tetragonal Al2CaTe4 (#125) by r2SCAN+rVV10 → ΔE_hull 7 meV per atom, cohesive energy 3.74 eV per atom, volumetric mass density 4.59 g cm⁻³, spin-orbit-corrected formation energy per atom -0.909 eV per atom
trigonal GaAgCaF6 (#163), conduction electrons by HSE06 + SOC → Seebeck coefficient at 600 K and a carrier concentration of 1e+18 cm⁻³ -504 μV/K, Seebeck coefficient at 600 K and a carrier concentration of 1e+19 cm⁻³ -307 μV/K, Seebeck coefficient at 600 K and a carrier concentration of 1e+20 cm⁻³ -132 μV/K
hexagonal Li3As (#194) by DFT (r2SCAN) → centroid of the Li-projected phonon DOS 316 1/cm, centroid of the As-projected phonon DOS 134 1/cm
schafarzikite-type MnSb2O4, at 600 K by r2SCAN+U → frequency at which the normalised accumulated lattice thermal conductivity reaches 50% 41 1/cm, frequency at which the normalised accumulated lattice thermal conductivity reaches 90% 255 1/cm
Ca2AlNbO6 (P21/c) by DFT (r2SCAN) → mean linear thermal expansivity at 1000 K 10.5 ppm/K, mean linear thermal expansivity at 1300 K 10.6 ppm/K
Cs2NaCoF6 (C2/m) by r2SCAN+U → magnetic moment per atom 0.40 μB per atom
CdBeO2 (I-42d), at 300 K by DFT (r2SCAN) → κL 8.9 W/(m K), kL (no isotope scattering) 9.1 W/(m K), lattice thermal conductivity κL for 100 nm grains 5.1 W/(m K), lattice component of thermal diffusivity 3.2 mm²/s, ρc_v 2.79 MJ/(m³ K), anharmonic phonon line width in % of frequency (heat-capacity-weighted average) 1.7
β-OsP4 by DFT (r2SCAN) → averaged LO-phonon energy ELO 36 meV
BaCrF5 (P212121), at 300 K by r2SCAN+U → grain-interior phonon thermal conductivity parallel to a at 100 nm grain size 1.2 W/(m K), lattice thermal conductivity along the b axis within a single 100 nm grain 1.1 W/(m K), c-axis κph within one 100 nm crystallite 1.2 W/(m K)
HfFeRuSn (F-43m) by DFT (r2SCAN) → avg. on-site spring constant k of Hf 212 N/m, avg. on-site spring constant k of Fe 145 N/m, avg. on-site spring constant k of Ru 215 N/m, avg. on-site spring constant k of Sn 196 N/m
CdZnTeSe (R3m) by r2SCAN and r2SCAN+rVV10 → static dielectric constant ε0 11.4
rhombohedral NaBO2 (#167), at 300 K by DFT (r2SCAN) → grain-interior phonon thermal conductivity parallel to a at 100 nm grain size 1.3 W/(m K), lattice thermal conductivity along the b axis within a single 100 nm grain 1.3 W/(m K), c-axis κph within one 100 nm crystallite 1.0 W/(m K)
Ca2CuZn2P3 (P63/mmc) by DFT (r2SCAN) → conduction-band Fröhlich electron–phonon coupling constant 0.561, polaronic binding energy of a conduction electron 21 meV, conduction-band polaron mass 0.56 m_0, Fröhlich polaron coupling constant for holes 0.465, polaronic binding energy of a hole 18 meV, polaron mass for holes 0.35 m_0
pyrochlore NaSbO3 by DFT (r2SCAN) → ε_inf 3.19, ionic dielectric constant 6.79, index of refraction 1.79, Δn 0.000, below-gap reflectance 0.079, αe 6.80 Å³ per formula unit [measured: NaSbO3 (R-3): refractive index = 1.75 (powder, commercial grade, about 95% pure), size of the birefringence = 0.21 (at 589 nm, optically negative, rotary compensator)]
orthorhombic PdK2S2 (#71), p-type conduction by r2SCAN + SOC (remark: The undoped crystal's own electrons and holes change the coefficient by 10 μV/K or more up to 10¹⁸ per cm³ at 900 K, and the second set's often at heavier doping and lower temperature too. Those values hang on the gap, and on giving electrons and holes the same relaxation time. r2SCAN usually makes a gap too narrow. HSE06 gives these bands a gap of 2.24 eV) → Seebeck coefficient at 600 K and a carrier concentration of 1e+18 cm⁻³ 794 μV/K, Seebeck coefficient at 600 K and a carrier concentration of 1e+19 cm⁻³ 596 μV/K, Seebeck coefficient at 600 K and a carrier concentration of 1e+20 cm⁻³ 397 μV/K, Seebeck coefficient at 600 K and a carrier concentration of 1e+21 cm⁻³ 199 μV/K
cubic ordered Ga0.875Al0.125Sb (#216) by HSE06 + SOC → undoped Seebeck coefficient at 600 K -319 μV/K, undoped Seebeck coefficient at 900 K -216 μV/K
monoclinic InKP2S7 (#5), K 2p3/2 level by hybrid DFT (HSE06) → core-level binding energy referenced to the VBM 291.56 eV
CaFeO2 (P-421m), at 300 K by r2SCAN+U → cutoff frequency for 50% of the phonon heat transport in 100 nm grains 108 1/cm, cutoff frequency for 90% of the phonon heat transport in 100 nm grains 287 1/cm
monoclinic Zr4MgO9 (#12) by DFT (r2SCAN) → conduction-band Fröhlich electron–phonon coupling constant 4.15, polaronic binding energy of a conduction electron 348 meV, Fröhlich polaron coupling constant for holes 6.56, averaged LO-phonon energy ELO 79 meV
orthorhombic AuF (#62) by r2SCAN+rVV10 → avg. on-site spring constant k of Au 264 N/m, avg. on-site spring constant k of F 102 N/m
trigonal Al2CaSi2O8 (#165), at 300 K by DFT (r2SCAN) → 100 × F_cubic/F_harmonic at classical thermal displacements 13, four-phonon share of heat-carrying phonon scattering in per cent 6, coherence contribution to lattice thermal conductivity in percent 4
Ba3MgRu2O9 (P-3m1), at 300 K by DFT (r2SCAN) → frequency at which the normalised accumulated lattice thermal conductivity reaches 50% 62 1/cm, frequency at which the normalised accumulated lattice thermal conductivity reaches 90% 185 1/cm
hexagonal In2CaP2 (#194) by DFT (r2SCAN) → rate of change of band-gap energy with temperature at room temperature -0.27 meV/K, zero-point renormalization of the band gap -64 meV, total bandgap shift (zero-point + thermal) at room temperature -116 meV, ΔEg (0 K → 300 K) -52 meV, average ion-clamped dielectric constant 10.10
InAsSe (Pnma) by r2SCAN + SOC (remark: The undoped crystal's own electrons and holes change the coefficient by 10 μV/K or more up to 10¹⁸ per cm³ at 900 K, and the second set's often at heavier doping and lower temperature too. Those values hang on the gap, and on giving electrons and holes the same relaxation time. r2SCAN usually makes a gap too narrow. HSE06 gives these bands a gap of 1.22 eV) → undoped electrical conductivity over relaxation time at 600 K 0.0010 ×10¹⁸ per Ω m s, undoped electrical conductivity over relaxation time at 900 K 0.038 ×10¹⁸ per Ω m s